{"compound": "C₄H₁₆Cl₄FeN₂", "space_group": "#14", "method": "r2SCAN+D3(BJ)", "volume [Å³/atom]": 11.1, "measured": "volume 11.92 Å³/atom (173 K, diffraction)"}
{"compound": "Ti6CoAg", "space_group": "I4/mmm", "method": "GGA-PBEsol", "volume [Å³/atom]": 15.5}
{"compound": "Pt3CuAl2", "space_group": "P3m1", "method": "HSE", "volume [Å³/atom]": 14.6}
{"compound": "InAg₆Ni₃Sb", "space_group": "#8", "system": "uniaxial strain ε = -1% along [010]", "method": "r²SCAN", "volume [Å³/atom]": 16.2}
{"compound": "Ni₃Fe₄Mn", "space_group": "#5", "method": "GGA-PBEsol", "remark": "doubtful", "volume [Å³/atom]": 10.7}
{"compound": "NiCoSi₂", "space_group": "#26", "system": "biaxial ε∥ = -0.5%, (001) plane", "method": "PET-OMat-S (machine-learned potential)", "volume [Å³/atom]": 11.8}
{"compound": "Ta₂BiInO₈", "space_group": "#82", "method": "CHGNet 0.3.0+D3(BJ) (machine-learned potential)", "volume [Å³/atom]": 12.5}
{"compound": "ordered Cd₀.₅Zn₀.₅Se", "space_group": "#123", "method": "GGA-PBEsol", "volume [Å³/atom]": 20.5}
{"compound": "LuBaTe₂F", "space_group": "#123", "method": "r²SCAN", "volume [Å³/atom]": 30.7}
{"compound": "LaZrAgN", "space_group": "Cmcm", "method": "SevenNet-l3i5 (machine-learned potential)", "volume [Å³/atom]": 20.0}
{"compound": "Ni₇Fe₂", "space_group": "#189", "method": "EAM (force field)", "volume [Å³/atom]": 11.2}
{"compound": "IrFe₃", "space_group": "#194", "system": "biaxial ε∥ = +1.5%, (0001) plane", "method": "GGA-PBEsol", "volume [Å³/atom]": 11.2}
{"compound": "ZnLiNaTe₂", "space_group": "#156", "system": "biaxial ε∥ = +3%, (0001) plane", "method": "HSE", "volume [Å³/atom]": 27.6}
{"compound": "brannerite-type V₂ZnO₆", "system": "biaxial ε∥ = +3%, (010) plane", "method": "PET-MAD-S 1.6 (machine-learned potential)", "volume [Å³/atom]": 11.4, "measured": "unstrained V2ZnO6 (C2): volume 11.07 Å³/atom (diffraction)"}
{"compound": "Ca₅N₂SeS", "space_group": "#8", "method": "SevenNet-0+D3(BJ) (machine-learned potential)", "volume [Å³/atom]": 20.9}
{"compound": "LuC₂", "space_group": "#12", "method": "r²SCAN", "volume [Å³/atom]": 12.2}
{"compound": "AgNCO", "space_group": "#160", "method": "r²SCAN", "volume [Å³/atom]": 14.9}
{"compound": "YLiCs₂I₆", "space_group": "#225", "method": "B1WC", "volume [Å³/atom]": 41.0}
{"compound": "Ca2TaO3", "space_group": "Immm", "system": "at 4 GPa", "method": "r²SCAN", "volume [Å³/atom]": 12.0}
{"compound": "C₃₂H₂₆P₂O₄", "space_group": "#2", "method": "PBEsol+D3(BJ)", "volume [Å³/atom]": 9.0}
{"compound": "CdSnAs2", "space_group": "Ama2", "system": "-0.75% biaxial strain in the (001) plane", "method": "GGA-PBEsol", "volume [Å³/atom]": 28.0}
{"compound": "ordered CuBS₁.₅Se₀.₅", "space_group": "#7", "method": "r²SCAN", "volume [Å³/atom]": 14.7}
{"compound": "Al₄Pd₅Mg", "space_group": "#123", "system": "biaxial ε∥ = -1%, (100) plane", "method": "GGA-PBEsol", "volume [Å³/atom]": 14.3}
{"compound": "Ge₃Bi₂Te₆", "space_group": "#160", "system": "at 2 GPa", "method": "rVV10", "volume [Å³/atom]": 30.7, "measured": "Ge3Bi2Te6 (R3m) at ambient pressure: volume 28.37 Å³/atom (diffraction)"}
{"compound": "ordered Hg₀.₂Zn₀.₈Se₀.₂Te₀.₈", "space_group": "#8", "system": "at 4.5 GPa", "method": "GGA-PBEsol", "volume [Å³/atom]": 25.9}
{"compound": "SrNi2O3", "space_group": "Cmmm", "method": "PET-OMat-S (machine-learned potential)", "volume [Å³/atom]": 13.4}
{"compound": "CO₂", "space_group": "#136", "system": "at 3 GPa", "method": "DFT-LDA", "volume [Å³/atom]": 10.5, "measured": "CO2 (Pa-3) at ambient pressure: volume 14.82 Å³/atom (150 K, diffraction)"}
{"compound": "InTlNa₂Br₄", "space_group": "#74", "method": "PET-MAD-S 1.6 (machine-learned potential)", "volume [Å³/atom]": 31.4}
{"compound": "BaYMn4P4", "space_group": "P4/mmm", "system": "at 1.5 GPa", "method": "DFT-LDA", "remark": "doubtful", "volume [Å³/atom]": 15.3}
{"compound": "Fe₂PrC₂", "space_group": "#139", "method": "GGA-PBEsol", "volume [Å³/atom]": 11.3}
{"compound": "NiAlMo₈Ti₂", "space_group": "#2", "method": "HSE", "volume [Å³/atom]": 15.1}
{"compound": "Cu₃Ni₅", "space_group": "#65", "method": "MACE-MPA-0 (machine-learned potential)", "volume [Å³/atom]": 11.3}